Crystal	Space group	System	Theory	Result	experiment
F6 Li1 Rb1 Zr1	Immm	-	DFT-r2SCAN	net spin moment 0.00 Bohr magnetons per atom	-
K3InBr3Cl	Pm-3m	-	DFT-PBEsol	temperature coefficient of the bandgap dE_g/dT around 300 K, excluding thermal expansion -1.588 meV/K; electronic dielectric constant calculated with PBEsol 3.8; average energy of the IR-active phonons calculated with PBEsol 12 meV	-
In1 Sb1 Se3	R3m	-	rev-vdW-DF2	volume per atom 28.8 Å3/atom	-
C2 Cl7 La6	C2/m	-	r²SCAN+rVV10	enthalpy of formation -1.95 eV/atom	-
marcasite-type nickel diantimonide	-	-	DFT-PBE	enthalpy of formation -0.20 eV/atom	formation enthalpy -74.1 kJ/mol (ε)
Cr1 Ni1 Rh1	Imma	-	DFT-r2SCAN	crystal density 9.45 g/cm³; energy relative to competing phases 38 meV/atom; atomisation energy per atom 4.59 eV/atom; electronic density of states at the Fermi level N(E<sub>F</sub>) 1.05 per eV per atom	-
Ag2 Cs1 Na1 Te2	P-6m2	-	r²SCAN+rVV10	crystal density 5.54 g/cm³	-
Al1 Hf1 O6 Ta1	C2/m	-	DFT-PBE	calculated electronic band gap 3.85 eV	-
Al2 Be1 C2	R-3m	-	DFT-r2SCAN	volume per atom 10.1 Å3/atom	-
La1 N5 Y4	C2/m	-	DFT-r2SCAN	crystal density 6.06 g/cm³; atomisation energy per atom 6.27 eV/atom	-
K1 Na1 O2	P6<sub>3</sub>/mmc	-	DFT-HSE06	volume per atom 15.5 Å3/atom	-
defect chalcopyrite manganese thiogallate	-	-	DFT-r2SCAN	largest atomic magnetic moment 4.20 μB; saturation magnetisation μ_0M_s 0.00 T; energy gain of the FM state over the most stable alternative spin configuration -7 meV per magnetic atom	-
La3 O10 Re2	C2/m	-	DFT-r2SCAN	crystal density 7.87 g/cm³; energy relative to competing phases -24 meV/atom; atomisation energy per atom 6.54 eV/atom	-
B2 Ce1 Os3	P6/mmm	-	DFT-PBE	volume per atom 13.6 Å3/atom	-
pyrochlore-type PTO	-	non-spin-polarized	DFT-PBE	volume per atom 13.8 Å3/atom	PbTiO3 (P4mm): volume 12.62 Å³/atom (298 K, diffraction)
orthorhombic palladium disulfide	-	-	r²SCAN+rVV10	volume per atom 19.1 Å3/atom	volume 18.99 Å³/atom (diffraction)